Simulation summary

rhombohedral GeTe, +1.5% (0001) biaxial strain; GGA-PBEsol; V/N: 26.6 A^3/atom [expt.: unstrained GeTe (Fm-3m): volume 27.27 Å³/atom (diffraction)]
SiTiN2 (#166); GGA-PBEsol; Debye temperature derived from elastic moduli: 1123 K